Task: estimate the DFT (LDA) result for a neutral Li interstitial in InGaN2 (P3m1) (under +1% of biaxial strain in the (0001) plane (on the ordered crystal's own axes), 36-atom cell).
Answer: calculated widest gap near the Fermi level 0.445 eV and calculated gap between filled and empty levels 0.000 eV
Measurements on In0.5Ga0.5N (alloy, wurtzite, P63mc) find a band gap of 1.75 eV (film, 295 K, optical absorption).

Task: estimate the DFT-HSE06 result for rutile GeO2 (P42/mnm).
Answer: calculated widest gap near the Fermi level 3.699 eV and calculated gap between filled and empty levels 3.699 eV
Experiment gives it a band gap of 4.6 eV (rutile).

Q: What does DFT-PBE give for B_Si in Si3C5 (P-43m) (1 in 12)?
A: The calculated widest gap near the Fermi level is 1.369 eV and the calculated gap between filled and empty levels is 0.000 eV.

Q: What does HSE06+D3(BJ) give for CaZn3O4 (R3m)?
A: The calculated widest gap near the Fermi level is 2.664 eV and the calculated gap between filled and empty levels is 2.664 eV.